When delafossite CuAlO₂ [R-3m, no. 166] (+3% uniaxial strain along [1-100]) is calculated with HSE06 (remark: doubtful: the result may have an error that comes from the set-up or the analysis), the a-axis length is 2.913 Å, the c is 16.91 Å, the theoretical density is 4.998 g/cm3, the average nearest-neighbor distance ⟨d_NN⟩ is 1.876 Å, the minimum distance from O to its nearest neighbors is 1.865 Å and the mean strain normal to the load axis is -0.358 %. In experiments on unstrained CuAlO2 (delafossite, R-3m), a = 2.857, c = 16.939 Å and the density is 5.06 g/cm³.
We ran r2SCAN on Ga3Al3N5P [Pmm2] (-1% uniaxial strain along [010]) and found that its a-axis length is 3.267 Å, its lattice parameter b is 3.242 Å, its c is 13.73 Å, its theoretical density is 4.465 g/cm3, its average nearest-neighbor distance ⟨d_NN⟩ is 1.961 Å and its minimum distance from Ga to its nearest neighbors is 1.964 Å.
We ran PBEsol on Pt₄PdNi₅ [P4/mmm, no. 123] and found that its a-axis length is 2.679 Å, its c is 17.81 Å, its theoretical density is 15.33 g/cm3 and its average nearest-neighbor distance ⟨d_NN⟩ is 2.598 Å.
We ran r2SCAN on ordered Cd₀.₆Hg₀.₄Se₀.₄Te₀.₆ [Cm, no. 8] (-0.8% biaxial strain in the (001) plane) and found that its a-axis length is 7.789 Å, its lattice parameter b is 4.497 Å, its c is 18.76 Å, its theoretical density is 6.529 g/cm3, its average nearest-neighbor distance ⟨d_NN⟩ is 2.737 Å and its minimum distance from Cd to its nearest neighbors is 2.652 Å.
We ran HSE06 on wolframite-type GaTaO₄ (+3% biaxial strain in the (001) plane) and found that its a-axis length is 4.734 Å, its lattice parameter b is 5.739 Å, its c is 4.847 Å, its theoretical density is 7.936 g/cm3, its average nearest-neighbor distance ⟨d_NN⟩ is 1.932 Å and its minimum distance from Ga to its nearest neighbors is 1.944 Å. Experiment gives GaTaO4 (P2/c) a = 4.594, b = 5.572, c = 4.968 Å (powder XRD, on the paper's own axes).
We ran r2SCAN on Pd3Sn4 [R-3m] and found that its a-axis length is 4.277 Å, its c is 28.10 Å, its theoretical density is 8.885 g/cm3 and its average nearest-neighbor distance ⟨d_NN⟩ is 2.719 Å.
We ran r2SCAN on ordered MgSi₀.₂₅Ge₀.₇₅P₀.₅As₁.₅ [P1, no. 1] (+1.5% uniaxial strain along [001]) and found that its a-axis length is 6.786 Å, its lattice parameter b is 6.825 Å, its c is 8.463 Å, its theoretical density is 3.739 g/cm3, its average nearest-neighbor distance ⟨d_NN⟩ is 2.405 Å and its minimum distance from As to its nearest neighbors is 2.357 Å.
When Cu₂CdSnSTe₃ [Cm, no. 8] is calculated with r2SCAN, the a-axis length is 8.594 Å, the lattice parameter b is 8.618 Å, the c is 7.340 Å, the theoretical density is 5.778 g/cm3, the average nearest-neighbor distance ⟨d_NN⟩ is 2.471 Å and the lattice angle β of the conventional cell is 125.2 deg.
When TbTlS₂ [R-3m, no. 166] is calculated with PBEsol, the a-axis length is 3.970 Å, the c is 22.07 Å, the theoretical density is 7.068 g/cm3 and the average nearest-neighbor distance ⟨d_NN⟩ is 2.841 Å. When TbTlS2 (R-3m) is measured, a = 4.07, c = 22.37 Å (alpha-NaFeO2 type).
When NbMoSe4 [Pmmn] is calculated with r2SCAN+D3(BJ), the a-axis length is 3.385 Å, the lattice parameter b is 12.82 Å, the c is 5.861 Å, the theoretical density is 6.588 g/cm3 and the average nearest-neighbor distance ⟨d_NN⟩ is 2.545 Å.
We ran r2SCAN on VPO5 [P42/mbc] (+1% uniaxial strain along [001]) and found that its a-axis length is 9.052 Å, its c is 8.735 Å, its theoretical density is 3.005 g/cm3, its average nearest-neighbor distance ⟨d_NN⟩ is 1.539 Å, its minimum distance from V to its nearest neighbors is 1.561 Å and its distance from V to its farthest first-shell neighbor is 1.561 Å. As measured, unstrained VPO5 (P42/mbc) has a = 9.055, c = 8.608 Å (powder X-ray diffraction).
When ZrCo5 [F-43m] (-3.6% uniaxial strain along [111]) is calculated with PBEsol, the a-axis length is 6.593 Å, the theoretical density is 8.958 g/cm3, the average nearest-neighbor distance ⟨d_NN⟩ is 2.413 Å, the minimum distance from Zr to its nearest neighbors is 2.698 Å, the distance from Zr to its farthest first-shell neighbor is 2.877 Å and the mean strain normal to the load axis is 1.178 %.